Simulation summary

With DFT (r2SCAN), we obtain for Cu2 Ni1 Zn1 (space group P4/mmm) a spin polarization of the current (negative for minority spin) of 0.00 %, a min. plasma freq. over all directions of 4.53 eV, a maximum directional plasma frequency ω$_p$,max of 6.61 eV, a ρλ of 11.6 10⁻¹⁶ Ω m², a minimum ρλ over the transport axes of 9.8 10⁻¹⁶ Ω m² and a ρλ along the worst axis of 18.5 10⁻¹⁶ Ω m².
Calculations on Pd8 Se1 (space group I4/mmm) with r2SCAN+rVV10 yield a B$_0$ of 182 GPa.
Calculations on Ru2 Ta1 (space group Pnma) with DFT (r2SCAN) yield a net magnetic moment μ of 0.0 Bohr magnetons per atom.
With DFT (r2SCAN), we obtain for YPo (space group Fm-3m) a volume per atom of 32 A^3/atom. Experiment gives it a volume of 30.53 Å³/atom (diffraction).